Calculated properties

GGA-PBEsol run on intermetallic Fe2Ni5 (R-3m, #166) finished: lattice parameter along the a axis = 2.458 Å, cell length c = 42.53 Å, crystal density = 9.066 g/cm3, average nearest-neighbour interatomic distance = 2.453 Å, shortest center-to-vertex distance in the Fe coordination polyhedron = 2.458 Å, maximum first-shell Fe–neighbour separation r_max = 2.561 Å
GFN1-xTB (tight binding) run on bcc niobium, at 6 gigapascals finished: V/N = 18.1 Å³ per atom [measured: Nb (Im-3m) at ambient pressure: volume 17.98 Å³/atom (diffraction)]
rev-vdW-DF2 run on alpha-Ti (P63/mmc), -0.8% biaxial strain in the (10-10) plane finished: DOS within ~0.2 eV of E_F = 1.032 states/eV per atom, mean carrier speed at the Fermi energy = 2.640 10⁵ m/s
GGA-PBE run on TaMnP (tantalum manganese phosphide) (P4/nmm, #129), lattice parameters set to VMnP values finished: DOS within ~0.2 eV of E_F = 0.686 states/eV per atom, spin polarization around the Fermi energy = -28.05 %, maximum atom-resolved spin moment = 0.964 μ_B
r2SCAN+D3(BJ) run on InBSb2 (R3m, #160) finished: DOS within ~0.2 eV of E_F = 0.156 states/eV per atom, mean carrier speed at the Fermi energy = 4.383 10⁵ m/s
TPSS run on TiWCN (P3, #143) (remark: doubtful: it includes the strain energy of another functional's geometry) finished: formation energy per atom = -0.57 eV atom⁻¹
vdW-DF-C09 run on LaScB2O6 (R-3, #148), uniaxially strained by -0.75% along [11-20] finished: V/N = 11.6 Å³ per atom
revPBE run on beta-silicon nitride (P63/m, #176), initial structure: P63 (remark: doubtful: it includes the strain energy of another functional's geometry) finished: relative energy E_rel (reference: P63/m structure) = 0.01 meV per atom
PET-OMat-S (machine-learned potential) run on CdZn2Te3 (cadmium zinc telluride) (P63mc, #186) finished: C44 = 16.00 GPa
r²SCAN run on MgCo6Si4Ge2 (P3m1, #156), (0001) in-plane biaxial strain of +1% finished: DOS within ~0.4 eV of E_F = 0.396 states/eV per atom, E_strained − E_unstrained = 3.373 meV per atom, mean biaxial stress (tension positive) = 3.942 GPa
r²SCAN run on ordered InP0.25Sb0.75 (P3m1, #156), (0001) in-plane biaxial strain of -0.8% finished: DOS within ~0.2 eV of E_F = 0.034 states/eV per atom
GGA-PBEsol run on ZnC2Se2 (Pc), at 4 GPa finished: V/N = 14.2 Å³ per atom